Calculated properties

Compound; Symmetry; System; Method; Remark; Result; expt.
ceria (cerium dioxide); -; -; vdW-DF-cx; -; a-axis lattice constant 5.419 Å; a = 5.4 Å (fluorite, powder, X-ray diffraction)
zircon-type yttrium chromate(V); -; -; revTPSS; -; "a-axis lattice constant 7.151 Å; c 6.245 Å"; a = 7.089, c = 6.281 Å (zircon, 300 K, powder XRD)
Ru2VSi; Fm-3m; -; HSEsol; -; ΔHf -0.9 eV atom⁻¹; -
GdFe3(BO3)4; R32; -; PBE+U; -; ΔHf -2.5 eV atom⁻¹; -
barium nickel tungstate; Fm-3m, no. 225; -; r2SCANh; -; theoretical minimum direct band gap 4.26 eV; band gap 3.2 eV (powder, UV-visible diffuse reflectance)
chromium(II) fluoride; P2_1/c, no. 14; -; r2SCAN+rVV10; -; "a-axis lattice constant 3.563 Å; cell parameter along the b axis 4.626 Å; c 5.489 Å; lattice parameter β 122.02 deg"; a = 3.505 Å (diffraction cell quoted from ICSD 31827, on the paper's own axes)
rock-salt KBr; Fm-3m; -; PBE; -; "elastic tensor component C33 30.4 GPa; elastic tensor component C44 5.2 GPa; elastic tensor component C66 5.2 GPa"; C44 5.08 GPa (B1, single crystal, 298 K, adiabatic)
K3SmAs2S8; C2/c; on the r2SCAN+rVV10 structure; LC-ωPBE; 4f levels left out; theoretical band-gap energy 7.9 eV; band gap 2.2 eV (UV/vis/NIR spectroscopy)
Bi3 Cs1 Se5; Pnma, no. 62; -; vdW-DF-cx; -; ΔHf -0.6 eV atom⁻¹; -
braunite (Mn7SiO12); -; -; r2SCAN; -; ΔHf -2.2 eV atom⁻¹; formation enthalpy -4260 kJ/mol (braunite, 298.15 K)
silver orthovanadate; C2/c, no. 15; -; LDA; -; volume per atom 13 Å³/atom; volume 14.58 Å³/atom (100 K, diffraction)
sodium β-alumina (NaAl11O17); -; -; r2SCAN0; -; ΔHf -3.3 eV atom⁻¹; -
rock-salt silver(I) fluoride; -; on the r2SCAN structure; RPA; -; ΔHf -1.0 eV atom⁻¹; formation enthalpy -48.5 kcal/mol (NaCl type, 298 K)
Bi2Ga4O9; Pbam; -; r2SCANh; -; "a-axis lattice constant 7.955 Å; cell parameter along the b axis 8.285 Å; c 5.886 Å"; a = 7.64, b = 8.114, c = 5.794 Å (293 K, diffraction, on the paper's own axes)
half-Heusler MnPtSn; F-43m, no. 216; -; rVV10; -; total magnetic moment per atom 1.2 μ_B/atom; saturation moment per atom 1.17 μB (ground state)
diplatinum silicide; I4/mmm, no. 139; -; revPBE; -; volume per atom 16 Å³/atom; volume 15.49 Å³/atom (diffraction)
Co1 Li3 Mn1 Ni1 O6; C2, no. 5; -; r2SCAN0; -; "a-axis lattice constant 4.926 Å; cell parameter along the b axis 8.509 Å; c 4.983 Å; lattice parameter β 109.44 deg"; -
Na3Li(SO4)2·6H2O; R3c, no. 161; -; r2SCAN0; -; volume per atom 9 Å³/atom; -
Cs2 Sb1; Pnma, no. 62; -; r2SCAN0; -; theoretical band-gap energy 1.5 eV; -
Bi4 Ce3 Pd3; I-43d, no. 220; -; revTPSS; -; local spin moment on Ce 0.00 μB; -
sodium ditungstate; Cmce, no. 64; -; PBE0; of the electrons alone, at long wavelengths; "refr. index 1.71; n_max − n_min 0.162"; -
Co3 Lu1; R-3m, no. 166; -; BLYP; -; "a-axis lattice constant 4.991 Å; c 24.406 Å"; a = 4.955, c = 24.101 Å (PuNi3 type, X-ray diffraction)
Cs2 Se8 Sn3 Zn1; P2_12_12_1, no. 19; -; r2SCAN0; -; "a-axis lattice constant 7.885 Å; cell parameter along the b axis 13.088 Å; c 18.520 Å"; a = 7.815, b = 12.653, c = 18.375 Å (293 K, diffraction, on the paper's own axes)
antifluorite Mg2Sn; Fm-3m; -; r2SCAN; -; bulk elastic modulus 47 GPa; bulk modulus 41.3 GPa (Voigt average from measured stiffnesses)
Ba1 Fe1 O10 Si4; P4/ncc, no. 130; -; revPBE+D3; D3 may have made this false; total magnetic moment per atom 0.2 μ_B/atom; -
cubic zirconium dioxide; -; -; MS2; -; ΔHf -3.5 eV atom⁻¹; ZrO2 (monoclinic, P21/c): formation enthalpy -261.5 kcal/mol, or -3.78 eV/atom (298 K)
As1 Cu4 K1 S4; P2_1, no. 4; on the r2SCAN structure; HSE06; -; theoretical minimum direct band gap 2.29 eV; -
gamma-lithium aluminum oxide; -; -; HSE06; -; theoretical band-gap energy 6.5 eV; -
lanthanum hexaboride; Pm-3m, no. 221; -; MS2; -; bulk elastic modulus 184 GPa; bulk modulus 173 GPa (CaB6 type)
MgFe2O4; Imma; -; r2SCAN+D3; D3 may have made this false; "G (polycrystalline average) 82.6 GPa; isotropic Young's modulus 216 GPa; isotropic Poisson's ratio 0.307"; MgFe2O4 (alloy, Fd-3m): shear modulus 80.1 GPa (ultrasonics at 300 MPa)
aluminum antimonide; -; -; PBEsol; -; a-axis lattice constant 6.158 Å; a = 6.13 Å (zincblende, 293 K)
RTA (rubidium titanyl arsenate); -; -; PBE; -; volume per atom 16 Å³/atom; volume 14.78 Å³/atom (10 K, diffraction)